Simulation summary

| formula | symmetry | case | lab value | functional | remark | result |
|---|---|---|---|---|---|---|
| LuCrO3 | Pnma | at 3 GPa | LuCrO3 (orthorhombic perovskite (GdFeO3 type), Pnma): a = 5.502, b = 7.481, c = 5.179 Å (295 K, Pnma setting, neutron powder diffraction, on the paper's own axes) | PBEsol | not the ground state | lattice constant a 5.478 Å; unit-cell parameter b 7.386 Å; c lattice constant 5.095 Å; calculated density 8.859 g/cm^3; average nearest-neighbor distance 2.001 Å; longest Lu–neighbour distance in the first coordination sphere 2.604 Å |
| GeTi2O6 | C222 | - | - | r2SCAN | - | calculated density 2.592 g/cm^3; average nearest-neighbor distance 1.770 Å; lattice constant a 5.667 Å; unit-cell parameter b 9.682 Å; c lattice constant 6.174 Å; mean bond length between the Ti site and its 4 nearest neighbours 1.808 Å |